{"compound": "tetragonal TaNi₉Sb₂", "space_group": "P4/mmm", "method": "r2SCAN", "remark": "the magnetic order is undecided", "largest atomic moment [μB]": 0.38, "magnetisation [T]": 0.00, "size of the spin polarisation at Fermi level [%]": 0.00, "lead of parallel spins over the best other order [meV per magnetic atom]": 0.0}
{"compound": "tetragonal Ba₂CuWO₆", "space_group": "I4/mmm", "method": "r2SCAN", "volume [Å³/atom]": 13.5, "experimental value": "Ba2CuWO6 (I4/m): volume 13.37 Å³/atom (diffraction)"}
{"compound": "Hf2Zr8ZnSb5", "space_group": "I422", "method": "PBEsol", "energy of formation [eV/atom]": -0.70}
{"compound": "antiperovskite manganese copper nitride", "space_group": "Pm3̄m", "method": "r2SCAN", "energy of the cheapest swap of two unlike atoms [eV]": 1.10}
{"compound": "zircon-type YAsO4", "space_group": "I41/amd", "system": "interstitial N", "method": "r2SCAN", "remark": "with the framework broken", "binding energy of one added N atom [eV]": -4.19}
{"compound": "cubic Ca₃NF₃", "space_group": "Pm3̄m", "method": "the study of doping limits (r2SCAN+rVV10, against HSE06's band edges)", "n-type doping limit below the conduction-band bottom [eV]": 0.20, "p-type doping limit above the valence-band top [eV]": 0.66}
{"compound": "mullite-type Bi₂Al₄O₉", "method": "HSE06", "complexity factor of the electrons in HSE06": 1.1, "electron mass in HSE06, in the lightest direction [mₑ]": 0.52, "electron mass in HSE06, in the heaviest direction [mₑ]": 1.32, "least vertical distance from the electrons' band to the next, near its edge, in HSE06 [eV]": 0.56, "assured complexity factor of the electrons in HSE06": 1.1, "assured density-of-states mass of the electrons in HSE06 [mₑ]": 0.69}
{"compound": "orthorhombic Li₄Mn(BO₃)₂", "space_group": "Pnnm", "method": "HSE06", "computed least direct gap [eV]": 4.88, "density [g/cm³]": 2.76, "energy above competing phases [meV/atom]": 13}
{"compound": "hexagonal CoOs₃", "space_group": "P6₃/mmc", "method": "r2SCAN", "computed band gap [eV]": 0.00}
{"compound": "tetragonal Ti₂NbBi", "space_group": "P4/mmm", "method": "PBEsol", "volume [Å³/atom]": 18.4}
{"compound": "tetragonal Sc₅TlGa₂", "space_group": "I4/mcm", "method": "r2SCAN+rVV10", "remark": "the magnetic order is undecided", "largest atomic moment [μB]": 0.15, "magnetisation [T]": 0.09, "size of the spin polarisation at Fermi level [%]": 13}
{"compound": "LaPt2B", "space_group": "P6222", "method": "r2SCAN", "shear modulus [GPa]": 35, "Young's modulus [GPa]": 98}